At the HISS level, CdZn3TeSe3 (No. 6) shows a V/N of 25.4 Å3/atom.

According to HSE06, PbFeO3 (No. 221) has a computed band gap of 0.00 eV.

According to PBEsol+SOC, FeCd2Ag (No. 123) (+1% isotropic strain within the (001) plane) has a density of states N(E) averaged over approximately E_F ± 0.2 eV of 0.592 states/eV per atom, a maximum atom-resolved spin moment of 2.587 μ_B and a largest magnitude of the atomic orbital moment μ_L of 0.086 μ_B.

At the r2SCAN+D3(BJ) level, LaSc2H3At6 (No. 8) (remark: doubtful) shows an electron band mass of 1.34 m0.

According to r2SCAN+rVV10, Cd3ZnS2Te2 (R3m) has a V/N of 28.0 Å3/atom.

At the PET-OMAD-S (machine-learned potential) level, TaW (No. 227) shows a Voigt–Reuss–Hill shear modulus of 67.26 GPa, a Hill-averaged Young's modulus of 184.2 GPa, an elastic stiffness c11 of 318.6 GPa, an elastic stiffness c12 of 192.2 GPa, an elastic stiffness c44 of 70.08 GPa and an isotropic Poisson ratio (VRH) of 0.369.

At the HSE06 level, Ga5P2As2Sb (No. 119) shows a computed band gap of 1.33 eV.

At the r²SCAN level, tetragonal perovskite SrRuO3 (No. 140) (under uniaxial strain of -2% in the [001] direction) shows a V/N of 12.0 Å3/atom. In experiments on unstrained SrRuO3 (Pnma), the volume is 12.08 Å³/atom (diffraction).

At the r²SCAN level, GaP (No. 136) shows a lowest optical phonon frequency at Γ (imaginary shown as negative) of 31.66 cm^-1, a mean κ_lat (T = 300 K) of 51.72 W/(m K), an in-plane (⊥ c) lattice thermal conductivity at 300 K of 44.89 W/(m K), a lattice thermal conductivity in the c direction at 300 K of 65.39 W/(m K) and a Tr(κ_L)/3 at 300 K with zero isotopic mass variance of 54.02 W/(m K). Experiment gives GaP (F-43m) a thermal conductivity of 75.2 W/(m K) (300 K) and a thermal conductivity of 110 W/(m K) (298 K, undoped).

At the PBEsol level, LaLuY2O6 (No. 6) shows a V/N of 13.7 Å3/atom.

At the HSE06 level, Rb2LiYI6 (No. 225) (using the Cs2LiYI6 cell parameters) shows a mean nearest-neighbor separation of 3.255 Å and an average distance from the Rb site to its 12 nearest neighbors of 4.255 Å.

At the MS2 level, ZnIr2Ga (No. 225) shows a V/N of 13.4 Å3/atom.

At the optB86b-vdW level, WS (I41md) (on the lattice of NbS) shows a density of states N(E) averaged over approximately E_F ± 0.2 eV of 0.816 states/eV per atom and an average v_F of 3.895 10⁵ m/s.

At the LDA level, SrRu2O6 (No. 162) (remark: without LO-TO splitting) shows a highest-frequency Γ mode without LO–TO splitting of 672 cm^-1. Experiment gives SrRu2O6 (P-31m) a highest zone-centre phonon of 632.5 cm⁻¹ (layered hexagonal, Ru honeycomb, powder, 300 K, polarized Raman).

According to PBEsol, FeIr2Cd3 (P4/mmm) (remark: not the ground state) has a density of states N(E) averaged over approximately E_F ± 0.2 eV of 0.676 states/eV per atom, a spin polarization near the Fermi level of -55.48 %, a Voigt–Reuss–Hill shear modulus of 41.89 GPa, a Hill-averaged Young's modulus of 115.5 GPa, an elastic stiffness c11 of 161.0 GPa and an elastic stiffness c12 of 151.4 GPa.

At the r²SCAN level, BaSr5Mg2Ag4 (I4/mmm) shows a V/N of 32.7 Å3/atom.

At the BEEF-vdW level, Au3In (No. 123) shows a density of states N(E) averaged over approximately E_F ± 0.2 eV of 0.376 states/eV per atom and an average v_F of 10.17 10⁵ m/s.

According to MACE-MPA-0 (machine-learned potential), Pd2InAl (No. 123) has a compression modulus of 120 GPa.

At the SG4 level, Ca2PtO4 (Cmmm) shows a lowest optical phonon frequency at Γ (imaginary shown as negative) of 117.2 cm^-1.

According to r²SCAN, LaPdInGa2 (No. 22) has a V/N of 21.0 Å3/atom.

According to PET-OMAD-S (machine-learned potential), Pt4SeS3 (No. 121) has a compression modulus of 120 GPa.

At the HSE06 level, In3AlAs3Sb (No. 25) shows a V/N of 28.4 Å3/atom.

At the r2SCAN+SOC level, C11b Zr2Pd (shear strain of +1.5% between the [110] and [001] directions) shows a computed band gap of 0.00 eV.

At the r²SCAN level, Pb3Mg2S3Se2 (No. 160) shows a hole conductivity effective mass (directional harmonic mean) of 0.263 m0.

According to PBEsol, Ti3Ir2CoAl3 (P-62m) has a lowest optical phonon frequency at Γ (imaginary shown as negative) of 93.27 cm^-1.

At the PET-OMat-S (machine-learned potential) level, Ti2CoH2 (No. 139) (remark: without LO-TO splitting) shows a highest-frequency Γ mode without LO–TO splitting of 1274 cm^-1.

At the r2SCAN+rVV10 level, BGaAl3As5 (No. 44) shows a formation energy per atom of -0.34 eV/atom.

According to HSE06+D3(BJ), TiReSSe3 (P3m1) has a density of states N(E) averaged over approximately E_F ± 0.2 eV of 0.348 states/eV per atom, a spin polarization near the Fermi level of 83.69 % and a maximum atom-resolved spin moment of 0.634 μ_B.

According to r²SCAN, Heusler TiCo2Al (+1.2% isotropic strain within the (001) plane) has a density of states N(E) averaged over approximately E_F ± 0.2 eV of 0.301 states/eV per atom, an average v_F of 4.349 10⁵ m/s, a spin polarization near the Fermi level of 98.27 %, a maximum atom-resolved spin moment of 0.832 μ_B, a total energy per atom referenced to zero strain of 3.832 meV/atom and a mean in-plane stress (negative in compression) of 3.933 GPa. Measurements on unstrained TiCo2Al (Fm-3m) find an ordered moment of 0.35 μB (for Co).

According to SevenNet-l3i5 (machine-learned potential), TiMo3Ga2C2 (No. 156) has a compression modulus of 183 GPa.

At the DD-RSH-CAM level, Cs5K3S2Se2 (No. 8) (under uniaxial strain of +1.2% in the [100] direction) shows a computed lowest direct bandgap of 4.075 eV.

At the HSE06 level, Ti4C3 (No. 12) shows a V/N of 11.3 Å3/atom.